DFT results

formula	space group	system	functional	volume [A^3/atom]	measured
B2 MgAg	-	-	r2SCAN	18	volume 17.64 Å³/atom (diffraction)
TaVC	P3m1	-	PBEsol	12	-
zinc-blende InAs	F-43m	-	PBEsol	28	volume 27.79 Å³/atom (diffraction)
AlAs	-	at 6 GPa	LDA	21	AlAs (F-43m) at ambient pressure: volume 22.67 Å³/atom (diffraction)
sulvanite Cu3NbTe4	P-43m	-	PBEsol	25	-
cubic KF	Fm-3m	-	PBE+D3(BJ)	19	volume 19.11 Å³/atom (diffraction)
fluorite-type AuIn2	-	biaxial ε∥ = +3%, (111) plane	RPBE	27	unstrained AuIn2 (Fm-3m): volume 22.91 Å³/atom (diffraction)
Heusler TiFe2Sn	Fm-3m	-	PBEsol	13	volume 14.01 Å³/atom (diffraction)
NbCo2Al	P4/mmm	-	r2SCAN	13	-
cubic LiAg2Al	Fm-3m	-	LDA	15	volume 15.74 Å³/atom (diffraction)
rhombohedral Sr2NH	R-3m	-	vdW-DF-cx	19	-
cubic Rb2Se	-	biaxial ε∥ = -1.2%, (001) plane	PBE	44	unstrained Rb2Se (Fm-3m): volume 42.97 Å³/atom (diffraction)
CaCd2P2	P-3m1	-	PBEsol	22	volume 22.28 Å³/atom (diffraction)
ThCr2Si2-type SrCo2Si2	I4/mmm	-	LDA	15	-
tetragonal ordered Cd0.5Hg0.5S	P-4m2	-	PET-OMAD-S (machine-learned potential)	25	-
AlB2N2P	I-4m2	-2.4% uniaxial strain along [100]	LDA	9	-